Simulation summary

Calculations on Ni substituting for Li (site 2 of 2) in Li3FeF6 (P-31m) (1 in 9) with DFT-LDA yield a lattice constant a of 4.798 Å, a unit-cell edge length c of 4.813 Å, an average distance from the impurity site to the 6 nearest atoms of 1.929 Å and an atomic volume change ΔΩ/Ω$_0$ of 3.103 %.
Calculations on the beta-yttrium pyrosilicate (110) surface (d$_{slab}$ = 16.1 Å) with DFT-LDA (remark: doubtful: it includes the strain energy of another functional's geometry) yield a γ$_{surf}$ of 1.37 J/m^2.
Calculations on the (100) surface of ZrO2 (Pca21) (8.0 Å film) with DFT (PBE) yield a computed bandgap of 3.74 eV. In the lab, bulk ZrO2 (phase not stated) shows a band gap of 5.8 eV (indirect).
Calculations on the Heusler Ni$_2$MnSn (110) surface (d$_{slab}$ = 4.2 Å) with DFT (r2SCAN) (remark: doubtful: it includes the strain energy of another functional's geometry) yield a γ$_{surf}$ of 1.29 J/m^2.
With DFT (PBEsol), we obtain for a sheet of NbWS4 a DOS within ~0.4 eV of E$_F$ of 0.426 states/eV per atom.
Calculations on the MgZnO$_2$ (100) surface (Pmn2$_1$) (d$_{slab}$ = 9.8 Å) with DFT (PBEsol) yield an IP of 5.75 eV.
Calculations on a (010)-cut slab of TiRuO$_4$ (film thickness ca. 13 Å, Miller indices {110} referred to the underlying tetragonal lattice) with WC yield an electron work function of 5.56 eV.
With DFT (PBEsol), we obtain for a neutral vacant chlorine site in LiCl (lithium chloride) (Immm) (biaxial ε$_∥$ = +1.5% on (110), 54 atoms/cell) an average outward displacement of the defect's nearest neighbors of -0.014 Å and a displacement d$_{max}$ of the most displaced host atom of 0.017 Å.
Calculations on Zr$_2$Br$_3$Cl$_5$ (P1) with PET-MAD-S 1.6+D3(BJ) (machine-learned potential) yield a Voigt–Reuss–Hill shear modulus of 6.90 GPa, a Hill Young's modulus E$_H$ of 17.37 GPa, a highest Gamma-point phonon wavenumber of the calculated cell of 387.6 cm⁻¹, an enthalpy of mixing ΔH$_{mix}$ from the P2/c end members ZrCl$_4$ and ZrBr$_4$ of -0.815 meV atom⁻¹ and a Voigt-Reuss-Hill Poisson ratio ν$_{VRH}$ of 0.258.
Calculations on Hf$_2$N$_2$S (P6$_3$/mmc) with HSEsol yield a computed width of the largest electronic gap close to E$_F$ of 1.675 eV and a computed ε(lowest unoccupied) − ε(highest occupied) of 1.675 eV.
With PET-OMAD-S+D3(BJ) (machine-learned potential), we obtain for monoclinic hafnia (P2$_1$/c) a mean atomic volume of 11.1 Å³/atom. Experimentally, it has a volume of 11.53 Å³/atom (diffraction).
With CHGNet 0.3.0 (machine-learned potential), we obtain for 2H-copper scandium oxide a mean atomic volume of 13.0 Å³/atom. When it is measured, the volume is 12.78 Å³/atom (200 K, diffraction).
Calculations on the (001) surface of MgSiO$_3$ (magnesium metasilicate) (C2/m) (d$_{slab}$ = 11.1 Å) with DFT (r2SCAN) yield a γ$_{surf}$ of 1.70 J/m^2.
Calculations on a neutral In vacancy (site 4 of 4) in In4AsSb3 (R3m) (32-atom cell) with DFT (PBEsol) yield a DOS within ~0.4 eV of E$_F$ of 0.275 states/eV per atom.
With DFT (r2SCAN), we obtain for La$_2$Zr$_2$O$_7$ (lanthanum zirconate) (Fd$\bar{3}$m) a lattice constant a of 10.81 Å, a ρ$_{calc}$ of 6.015 g cm⁻³, a mean nearest-neighbour (NN) spacing of 2.170 Å and an average nearest-neighbor distance around La (CN = 8) of 2.564 Å. As measured, it has a = 10.786 Å (pyrochlore, single crystal, X-ray diffraction) and a density of 6 g/cm³ (pyrochlore, theoretical density from XRD lattice parameter, X-ray diffraction).
Calculations on phosphorus-site arsenic (site 3 of 3) in a sheet of SiP (silicon phosphide) (substituted fraction x = 1/18) with DFT-LDA (remark: doubtful) yield an IP of 5.95 eV.
Calculations on Ga$_2$Al$_2$SbAs$_3$ (Pm) with DFT-LDA yield a hole eff. mass (directional harmonic avg.) of 0.117 m₀ and an enthalpy of mixing ΔH$_{mix}$ from the R3m end members GaAlSb$_2$ and GaAlAs$_2$ of 15.66 meV atom⁻¹.
Calculations on PtNiGeSi (Pmn2$_1$) with DFT (r2SCAN) yield a DOS within ~0.2 eV of E$_F$ of 0.248 states/eV per atom.
With AM05, we obtain for a neutral vacant germanium site (site 3 of 15) in SnGe$_{15}$ (P3m1) (supercell of 48 atoms) a net spin magnetic moment per cell of 0.004 μB and a max. atomic spin moment m$_s$ of 0.000 μB.
Calculations on a two-dimensional structure of alpha-germanium monoselenide (Pnma) (1L) with HSE06@PBE yield a computed bandgap of 1.61 eV. As measured, GeSe (Pnma) has a band gap of 1.26 eV (nanostructure, 4 layers, diffuse reflectance).
With DFT-LDA, we obtain for Sr$_4$ZrSn$_3$O$_{12}$ (P4/m) an electron effective mass m* of 0.40 m₀.
With DFT (PBEsol), we obtain for magnesium-site antimony in MgCdTe$_2$ (R3m) (-2% biaxial strain in the (0001) plane (cubic {111}), 1 in 7 substituted) a lattice constant a of 4.487 Å, a unit-cell edge length c of 23.20 Å, an average distance from the impurity site to the 4 nearest atoms of 2.990 Å and an atomic volume change ΔΩ/Ω$_0$ of 2.054 %.
Calculations on the (10-11) surface of OsPt4 (R-3m) (4.8 Å film) with DFT (r2SCAN) (remark: doubtful: it includes the strain energy of another functional's geometry) yield a γ$_{surf}$ of 1.98 J/m^2.
Calculations on a sheet of ZrSnS4 (P2/m) (2 layers) with rev-vdW-DF2 yield an IP of 6.73 eV.
With DFT (PBE), we obtain for a neutral lead antisite on the selenium site in Pb$_2$SSe (P4/nmm) (32-atom cell, chemical potentials of the pure elements) a formation enthalpy of 2.87 eV.
Calculations on oxygen-site nitrogen in wurtzite zinc(II) oxide (P6$_3$mc) (dopant: N, 25%) with DFT-LDA (remark: doubtful) yield a net spin magnetic moment per cell of 0.190 μB and a max. atomic spin moment m$_s$ of 0.094 μB.
Calculations on CdHgMgTe$_3$ (Imm2) with DFT (r2SCAN) yield a mean atomic volume of 34.8 Å³/atom.
Calculations on Ti$_3$Co$_3$SiGe$_2$ (P$\bar{6}$) with AM05 yield a mean atomic volume of 13.0 Å³/atom.
With DFT (PBEsol), we obtain for a neutral vacant potassium site in K$_2$PdCl$_4$ (potassium tetrachloropalladate) (P4/mmm) (28-atom cell, chemical potentials of the pure elements) a formation enthalpy of 4.53 eV.
Calculations on CuAlCr$_4$S$_8$ (F$\bar{4}$3m) with DFT (PBE) yield a computed ε(lowest unoccupied) − ε(highest occupied) of 0.078 eV and a computed width of the largest electronic gap close to E$_F$ of 0.295 eV.
With DFT (PBE), we obtain for Y2ScInAl8N12 (Cm) a hole eff. mass (directional harmonic avg.) of 1.485 m₀.
Calculations on a neutral vacant silicon site (next to 4 Si) in Si$_4$Ge$_3$Sn (P3m1) (supercell of 32 atoms) with DFT (r2SCAN) yield an average outward displacement of the defect's nearest neighbors of -0.570 Å and a displacement d$_{max}$ of the most displaced host atom of 2.000 Å.